DFT results

Nd₃N₂S [P3̄m1], U: 5, valence: 3 | r²SCAN+U, with Nd³⁺ and U = 5 eV | band gap with the 4f electrons by r2SCAN+U 0.00 eV
Cu₂HgGeS₄ [Pmn2₁], temperature: 300 | Boltzmann equation in PET-MAD, on a structure that the potential relaxed and DFT didn't | mean lattice thermal conductivity at 300 K by the Boltzmann equation in a learned potential 1.50 W/(m K) | lattice thermal conductivity in its best direction at 300 K by the Boltzmann equation in a learned potential 1.67 W/(m K) | lattice thermal conductivity in its worst direction at 300 K by the Boltzmann equation in a learned potential 1.36 W/(m K) | ratio of the best direction's lattice thermal conductivity to the worst's at 300 K by the Boltzmann equation in a learned potential 1.22 | mean lattice thermal conductivity with one isotope of each element at 300 K by the Boltzmann equation in a learned potential 1.51 W/(m K) | mean width of the phonons, as a share of their frequency, at 300 K by the Boltzmann equation in a learned potential 3.39 %
Fe₃Pt (112) [Immm] | r2SCAN | work function 4.7 eV
AlB2-type manganese diboride | r2SCAN | density 5.38 g/cm³ | energy above competing phases 3 meV/atom | cohesive energy 5.54 eV/atom | states at Fermi level 0.08 per eV per atom [experiment: density = 5.344 g/cm³ (X-ray)]
alpha-gadolinium pyrosilicate | r2SCAN | volume 12 Å³ per atom [experiment: volume = 12.29 Å³/atom (diffraction)]
C₁₀H₁₇ [P1̄] | r²SCAN+rVV10 | shear modulus 17 GPa | Young's modulus 44 GPa
SbS₂ [P2₁/c] | r2SCAN | electronic permittivity 10.86
CrRh3O6 [Pc] | r2SCAN | free path beyond which half of the heat is carried at 300 K by the Boltzmann equation in r2SCAN 224.2 nm | share of the heat-carrying phonons' scattering that is by four-phonon collisions at 300 K by the Boltzmann equation in r2SCAN 2.0 %
GaAl₆Sb₇ [R3] | r2SCAN | energy of formation -0.3 eV per atom
LiBC (lithium borocarbide) [P6₃/mmc] | r²SCAN+rVV10 | energy of formation -0.5 eV per atom
RbNaAl₂Bi₂Sb₆ [Pmn2₁] | r²SCAN+rVV10 | density 5.52 g/cm³ | energy above competing phases 17 meV/atom | cohesive energy 2.86 eV/atom
KBaPbTaO₆ [F4̄3m] | HSE06 | volume 14 Å³ per atom